R-Nb2O5 (C2/m), -3% uniaxial strain along [001], other dimensions held by HSE (remark: without LO-TO splitting) → maximum zone-center phonon frequency (no LO-TO splitting) 850 cm-1 [measured: unstrained Nb2O5 (N, C2/m): highest zone-centre phonon 995 cm⁻¹ (298 K)]
CuO (P4_2/mmc), biaxially strained by +1.5% in the (100) plane by GGA-PBEsol (remark: without LO-TO splitting) → maximum zone-center phonon frequency (no LO-TO splitting) 513 cm-1 [measured: unstrained CuO (monoclinic tenorite, C2/c): highest zone-centre phonon 633.5 cm⁻¹ (powder, in situ Raman)]